DFT results

Crystal, Symmetry, System, Theory, Calculated E_gap [eV], lab value
AgAlS2, P3m1, +1.12% shear strain between [0001] and [11-20], HSE06, 2.85, "unstrained AgAlS2 (I-42d): band gap 3.13 eV (single crystal, room-temperature gap)"
GaTi4SiC2, "P-6m2, No. 187", -, HISS, 0.00, -